Calculated properties

- PtSi₃Ti₄ (Pm): DFT (PBE) E_f -0.73 eV/atom
- Cl₅Rb₃Zn (I4/mcm): HSE06@PBE theoretical min. direct gap 5.780 eV
- ordered InAs₀.₅Sb₀.₅ (P4̄m2): PET-OMAD-S (machine-learned potential) volume 24.5 Å³/atom
- SiC (Cm): DFT (PBEsol) ρ_calc 3.057 g/cm^3, mean distance to the closest neighbouring atom 1.745 Å, lattice constant a 10.46 Å, b 2.940 Å, cell length c 5.703 Å, conventional unit-cell parameter β 96.40 ° [measured: SiC (moissanite, P63mc): density 3.22 g/cm³ (synthetic)]
- BiLi₂NbO₆ (R3), ε_biax = -0.5% in the (0001) plane: DFT (PBEsol) energy relative to the unstrained structure 0.481 meV/atom, mean in-plane stress σ_∥ (positive = tensile) -1.049 GPa
- AlAs₅Ga₆N₂ (Cm): PET-OMAD-S (machine-learned potential) G_Hill 46.56 GPa, modulus of elasticity (Hill average) 117.0 GPa, Poisson's ratio (Voigt–Reuss–Hill average) 0.256, longitudinal sound velocity v_l (polycrystalline) 5.146 km s⁻¹, polycrystalline transverse sound velocity 2.947 km s⁻¹, elastic Debye temperature θ_D 366.8 K
- InPbS (R3̄m), under 1 GPa pressure: rev-vdW-DF2 volume 28.3 Å³/atom
- CaVAsO6 (Cm), +0.5% biaxial strain in the (001) plane: DFT (r2SCAN) volume 14.4 Å³/atom
- HgNSbTi (P3m1), under 6 GPa pressure: DFT (PBE) volume change -12.84 %
- α-Sn (Fd-3m), -0.75% biaxial strain in the (001) plane: DFT (PBEsol) (remark: without LO-TO splitting) ω_max(Γ) 184 1/cm [measured: Sn (diamond cubic (alpha-Sn), Fd-3m): highest zone-centre phonon 198 cm⁻¹ (film, 300 K, Raman spectroscopy)]
- H₂O₂Pt (P3̄m1), keeping the H₂NiO₂ lattice: rev-vdW-DF2 (remark: without LO-TO splitting) ω_max(Γ) 3212 1/cm
- O₆RuSr₂Zr (P4/mmm): MACE-MPA-0 (machine-learned potential) (remark: not the ground state) B_0 156 GPa